Simulation summary

[PBE+D3(BJ)] trigonal SnSe2 (tin(IV) selenide) [P-3m1, #164], at the lattice parameters of SnS2: average nearest-neighbor distance = 2.674 angstrom, mean distance d_avg of the 3 nearest atoms from the Se site = 2.674 angstrom
[GGA-PBEsol] cubic Au2Bi [Fd-3m, #227]: calculated band gap = 0.00 eV; vs experimental value: band gap 0 eV (a metal, no gap)
[r2SCAN+rVV10] CaIrSi3 [I4mm]: calculated band gap = 0.00 eV; vs experimental value: band gap 0 eV (a metal, no gap)
[r2SCAN meta-GGA] ScAlNAs [P3m1]: cell volume per atom = 18.0 Å^3/atom